Al6P3AsSb2 in P3m1, Hg_Al center (site 4 of 6), substitution level 1/18 | r2SCAN meta-GGA | a: 4.031 Å | c-axis lattice parameter: 20.28 Å | average nearest-neighbor distance at the 4-coordinate dopant site: 2.671 Å | relative variation of the volume per atom: 0.397 %
FeIr3 in Pm-3m, In substituting for Fe, 1 in 8 | GGA-PBEsol (remark: doubtful: the cells may be in different spin or electronic states, so their differences needn't come from the stated change) | a: 3.791 Å | average nearest-neighbor distance at the 12-coordinate dopant site: 2.763 Å | relative variation of the volume per atom: 3.647 %
distrontium copper trioxide in Immm, Al_Cu center, substitution level 1/5 | r2SCAN meta-GGA | a: 3.491 Å | lattice parameter b: 3.975 Å | c-axis lattice parameter: 12.60 Å | average nearest-neighbor distance at the 4-coordinate dopant site: 1.831 Å | relative variation of the volume per atom: 0.714 %
ilmenite CoMnO3, Fe_Mn center, substitution level 1/8 | r2SCAN meta-GGA | a: 4.915 Å | c-axis lattice parameter: 13.62 Å | average nearest-neighbor distance at the 6-coordinate dopant site: 1.993 Å | relative variation of the volume per atom: 0.322 %
ordered Cd0.4Hg0.6S0.2Te0.8 in Cm | r2SCAN meta-GGA | a: 7.887 Å | lattice parameter b: 4.553 Å | c-axis lattice parameter: 18.74 Å
Rb2MnHgCl6 in I4/mmm, Se_Cl center, substitution level 1/18 | GGA-PBEsol (remark: not the ground state) | a: 7.231 Å | c-axis lattice parameter: 10.27 Å | average nearest-neighbor distance at the 2-coordinate dopant site: 2.428 Å | relative variation of the volume per atom: 0.989 %
Ti2Rh in I4/mmm, Sr_Rh center, substitution level 1/9 | r2SCAN meta-GGA | a: 3.107 Å | c-axis lattice parameter: 9.829 Å | average nearest-neighbor distance at the 8-coordinate dopant site: 2.813 Å | relative variation of the volume per atom: 3.986 %
Hf6FeIn2 in P-62m, Ag_In center, substitution level 1/6 | r2SCAN meta-GGA | a: 8.008 Å | c-axis lattice parameter: 3.325 Å | average nearest-neighbor distance at the 11-coordinate dopant site: 3.068 Å | relative variation of the volume per atom: -0.632 %
Ti4Nb3 in P21/m | r2SCAN meta-GGA | a: 7.316 Å | lattice parameter b: 4.507 Å | c-axis lattice parameter: 8.099 Å
ordered LaNiAs0.5P0.5 in P-6m2 | GGA-PBEsol | a: 4.052 Å | c-axis lattice parameter: 8.107 Å
diphosphorus triselenide in C2/m | HSE06+D3 | a: 12.85 Å | lattice parameter b: 3.519 Å | c-axis lattice parameter: 10.73 Å | theoretical density: 4.356 g/cm³ | mean nearest-neighbour distance: 2.279 Å | lattice parameter β (conventional cell): 110.1 degrees
PbSnS2 in R3m, N_S center (6-fold site), substitution level 1/14 | r2SCAN+rVV10 | a: 3.943 Å | c-axis lattice parameter: 22.54 Å | average nearest-neighbor distance at the 6-coordinate dopant site: 2.767 Å | relative variation of the volume per atom: -3.349 %
Ir2Pt in I4/mmm | r2SCAN meta-GGA | a: 2.734 Å | c-axis lattice parameter: 11.71 Å | theoretical density: 21.98 g/cm³ | mean nearest-neighbour distance: 2.681 Å | shortest interatomic contact: 2.655 Å
monoclinic lanthanum orthoniobate | HSE06 hybrid DFT | a: 7.402 Å | lattice parameter b: 11.57 Å | c-axis lattice parameter: 5.240 Å | lattice parameter β (conventional cell): 131.8 degrees; vs experiment: a = 7.358, b = 11.538, c = 5.213 Å (single crystal, single-crystal X-ray diffraction, on the paper's own axes)
HgZn3S3Se in R3m | HSE06 hybrid DFT | a: 3.966 Å | c-axis lattice parameter: 39.05 Å
LaScZn2 in P4/mmm, Y substituting for La, 1 in 8 | r2SCAN meta-GGA | a: 3.487 Å | c-axis lattice parameter: 7.211 Å | average nearest-neighbor distance at the 14-coordinate dopant site: 3.359 Å | relative variation of the volume per atom: -0.882 %
Ca2CdO3 in Immm | HSE06 hybrid DFT | a: 3.377 Å | lattice parameter b: 4.769 Å | c-axis lattice parameter: 10.05 Å | theoretical density: 4.936 g/cm³ | mean nearest-neighbour distance: 2.375 Å | shortest interatomic contact: 2.366 Å
Cd3SSe2 in Cc | HSE06 hybrid DFT | a: 7.417 Å | lattice parameter b: 12.85 Å | c-axis lattice parameter: 7.413 Å | theoretical density: 5.255 g/cm³ | mean nearest-neighbour distance: 2.588 Å | lattice parameter β (conventional cell): 109.4 degrees
Cu2HgSiS4 in Pmn21, As substituting for Si, 1 in 4 | r2SCAN meta-GGA | a: 7.636 Å | lattice parameter b: 6.526 Å | c-axis lattice parameter: 6.291 Å | average nearest-neighbor distance at the 4-coordinate dopant site: 2.380 Å | relative variation of the volume per atom: 1.976 %
Cd3SeTe2 in P63mc | r2SCAN meta-GGA | a: 4.537 Å | c-axis lattice parameter: 22.26 Å
Sb2STe2 in Cm | rev-vdW-DF2 | a: 7.238 Å | lattice parameter b: 4.184 Å | c-axis lattice parameter: 19.66 Å
cadmium tin diarsenide in P-4m2 | r2SCAN meta-GGA | a: 4.276 Å | c-axis lattice parameter: 6.205 Å | theoretical density: 5.577 g/cm³ | mean nearest-neighbour distance: 2.639 Å | average distance from As to its 4 nearest neighbors: 2.641 Å; vs experiment: CdSnAs2 (chalcopyrite, I-42d): density 5.716 g/cm³ (298 K, X-ray)
K3TiCl6 in R-3 | HSE06 hybrid DFT | a: 7.691 Å | c-axis lattice parameter: 17.67 Å | theoretical density: 2.079 g/cm³ | mean nearest-neighbour distance: 2.651 Å | average distance from K to its 6 nearest neighbors: 3.184 Å
Ta3Ir in Pm-3n, Mn substituting for Ta, 1 in 24 | r2SCAN meta-GGA | a: 5.131 Å | average nearest-neighbor distance at the 14-coordinate dopant site: 2.963 Å | relative variation of the volume per atom: -0.870 %
copper germanium telluride in Cm, Pt_Cu center, substitution level 1/10 | r2SCAN meta-GGA | a: 7.339 Å | lattice parameter b: 12.69 Å | c-axis lattice parameter: 4.274 Å | average nearest-neighbor distance at the 4-coordinate dopant site: 2.586 Å | relative variation of the volume per atom: 0.484 %
3R-tantalum(IV) selenide, Bi_Ta center, 11.1% Bi-doped | r2SCAN+D3(BJ) | a: 3.516 Å | c-axis lattice parameter: 19.31 Å | average nearest-neighbor distance at the 6-coordinate dopant site: 2.822 Å | relative variation of the volume per atom: 3.998 %
ScHfN2 in P63/mmc, O_N center, substitution level 1/16 | r2SCAN meta-GGA | a: 3.175 Å | c-axis lattice parameter: 10.60 Å | average nearest-neighbor distance at the 6-coordinate dopant site: 2.307 Å | relative variation of the volume per atom: 0.028 %
lithium niobite (LiNbO2), Ca_Li center, substitution level 1/8 | r2SCAN meta-GGA | a: 2.919 Å | c-axis lattice parameter: 10.70 Å | average nearest-neighbor distance at the 6-coordinate dopant site: 2.227 Å | relative variation of the volume per atom: 3.949 %
Ba3YSb3 in C2/c, Rb_Ba center (4-fold site), substitution level 1/12 | r2SCAN meta-GGA | a: 10.69 Å | lattice parameter b: 13.71 Å | c-axis lattice parameter: 8.637 Å | average nearest-neighbor distance at the 4-coordinate dopant site: 3.636 Å | relative variation of the volume per atom: 0.180 %
CaV2O5 in P21/m, Bi_Ca center, substitution level 1/4 | r2SCAN meta-GGA | a: 4.924 Å | lattice parameter b: 3.598 Å | c-axis lattice parameter: 11.31 Å | average nearest-neighbor distance at the 8-coordinate dopant site: 2.479 Å | relative variation of the volume per atom: 0.647 %
SrSiO3 in Pm-3m, Ge substituting for Si, 1 in 8 | r2SCAN meta-GGA | a: 3.676 Å | average nearest-neighbor distance at the 6-coordinate dopant site: 1.896 Å | relative variation of the volume per atom: 1.501 %
matlockite-type BaFI in P4/nmm | GGA-PBEsol | a: 4.613 Å | c-axis lattice parameter: 7.897 Å | theoretical density: 5.598 g/cm³ | mean nearest-neighbour distance: 2.969 Å | shortest interatomic contact: 2.675 Å; vs experiment: a = 4.654, c = 7.962 Å (PbFCl type, single crystal, X-ray diffraction); BaFI (P4/nmm): density 5.45 g/cm³ (Eu-doped)